Formula, Space group, Method, Result, lab value
fcc Ti, -, PET-OMat-S (machine-learned potential), shear modulus (Hill average) 34.32 GPa; Young's modulus (Hill average) 90.83 GPa; elastic constant C11 116.2 GPa; elastic constant C12 70.32 GPa; elastic constant C44 44.94 GPa; Poisson's ratio (Hill average) 0.323, "Ti (P63/mmc): shear modulus = 43.8 GPa (293 K, isotropic aggregate); Ti (hcp, P63/mmc): Young's modulus = 120 GPa, Poisson's ratio = 0.34"
SnSi5N8, "Pm, #6", PET-OMat-S+D3(BJ) (machine-learned potential), shear modulus (Hill average) 85.10 GPa; Young's modulus (Hill average) 218.5 GPa; highest zone-centre vibration of the computed cell 1064 cm⁻¹; Poisson's ratio (Hill average) 0.284; Vickers hardness (empirical estimate) 12.85 GPa; longitudinal speed of sound in a polycrystal 8.500 km/s, -
HfZrCl8, P2, DFT-LDA, shear modulus (Hill average) 9.94 GPa; Young's modulus (Hill average) 25.65 GPa; highest zone-centre vibration of the computed cell 408.6 cm⁻¹; energy of mixing from HfCl4 and ZrCl4 in the P2/c structure -0.217 meV/atom, -
Zn2SeTe, "P3m1, #156", MACE-MPA-0 (machine-learned potential), shear modulus (Hill average) 21.70 GPa; Young's modulus (Hill average) 56.68 GPa; elastic constant C11 79.70 GPa; elastic constant C12 38.82 GPa; elastic constant C13 26.38 GPa; elastic constant C33 95.41 GPa, -
Sn3GeS8, I-42m, PBE+D3(BJ), shear modulus (Hill average) 14.67 GPa; Young's modulus (Hill average) 37.60 GPa; highest zone-centre vibration of the computed cell 402.1 cm⁻¹; energy of mixing from GeS2 and SnS2 in the P42/nmc structure 3.608 meV/atom; Poisson's ratio (Hill average) 0.281, -
Zn5SeTe4, "R3m, #160", Stillinger-Weber (force field), shear modulus (Hill average) 24.31 GPa; Young's modulus (Hill average) 64.38 GPa; elastic constant C11 96.21 GPa; elastic constant C12 46.35 GPa; elastic constant C13 41.57 GPa; elastic constant C33 97.55 GPa, -
CdZnO2, "P3m1, #156", GGA-PBE, shear modulus (Hill average) 26.22 GPa; Young's modulus (Hill average) 72.54 GPa; elastic constant C11 133.7 GPa; elastic constant C12 80.49 GPa; elastic constant C13 83.17 GPa; elastic constant C33 180.1 GPa, -
YCu, "Pm-3m, #221", SevenNet-l3i5 (machine-learned potential), shear modulus (Hill average) 23.94 GPa; Young's modulus (Hill average) 64.41 GPa; elastic constant C11 102.4 GPa; elastic constant C12 52.75 GPa; elastic constant C44 23.36 GPa; Poisson's ratio (Hill average) 0.345, "C11 = 113.4 GPa (300 K, experiment quoted from Morris et al. 2004), C12 = 48.4 GPa (300 K, experiment quoted from Morris et al. 2004), C44 = 32.3 GPa (300 K, experiment quoted from Morris et al. 2004), Poisson's ratio = 0.3 (from measured elastic constants)"
YNb5VSn6, "Cmm2, #35", PET-OMAD-S (machine-learned potential), shear modulus (Hill average) 72.55 GPa; Young's modulus (Hill average) 180.9 GPa; highest zone-centre vibration of the computed cell 247.2 cm⁻¹; energy of mixing from YNb6Sn6 and YV6Sn6 in the P6/mmm structure 9.138 meV/atom; Poisson's ratio (Hill average) 0.247; longitudinal speed of sound in a polycrystal 5.111 km/s, -
zircon-type YPO4, -, SevenNet-l3i5 (machine-learned potential), shear modulus (Hill average) 57.31 GPa; Young's modulus (Hill average) 150.5 GPa; elastic constant C11 238.6 GPa; elastic constant C12 31.11 GPa; elastic constant C13 93.08 GPa; elastic constant C33 340.4 GPa, -
Li3Cd3Ag6Sn4, "Cm, #8", PET-MAD-S 1.6 (machine-learned potential), shear modulus (Hill average) 19.88 GPa; Young's modulus (Hill average) 53.39 GPa; highest zone-centre vibration of the computed cell 312.3 cm⁻¹, -
MnCo3, "Pmmm, #47", PET-OMat-S (machine-learned potential), shear modulus (Hill average) 117.5 GPa; Young's modulus (Hill average) 255.7 GPa; Poisson's ratio (Hill average) 0.088; longitudinal speed of sound in a polycrystal 5.397 km/s; transverse speed of sound in a polycrystal 3.628 km/s; elastic Debye temperature 534.0 K, -